Simulation summary

Hg$_3$HfCl$_6$ in P$\bar{1}$; HSE06+D3; volume 26 Å³ per atom
Dy$_2$MgO$_2$Cl$_4$ in P$\bar{3}$m1; r2SCAN+rVV10; volume 20 Å³ per atom
NaSrSb in P4/nmm; r2SCAN+rVV10; volume 32 Å³ per atom
YScB$_4$ in Pmmm; DFT-r2SCAN; volume 11 Å³ per atom
BiSe in I4/mmm; r2SCAN+rVV10; volume 30 Å³ per atom; vs observed: BiSe (Fm-3m): volume 26.87 Å³/atom (diffraction)
nickel germanide in P4/nmm; DFT-r2SCAN; volume 13 Å³ per atom; vs observed: NiGe (Pnma): volume 13.40 Å³/atom (diffraction)
tetragonal palladium sulfide; r2SCAN+rVV10; volume 17 Å³ per atom; vs observed: volume 17.07 Å³/atom (diffraction)
MgAu$_2$ in I4/mmm; DFT-r2SCAN; volume 18 Å³ per atom
Tl$_3$(TeO$_3$)F in R3m; DFT-r2SCAN; volume 21 Å³ per atom
SrHg$_2$Sn$_2$ in C2/m; DFT-r2SCAN; volume 28 Å³ per atom
RhSi$_3$As$_3$ in Cm; r2SCAN+rVV10; volume 18 Å³ per atom
Tl$_3$Te$_4$Br in P4/mmm; r2SCAN+rVV10; volume 35 Å³ per atom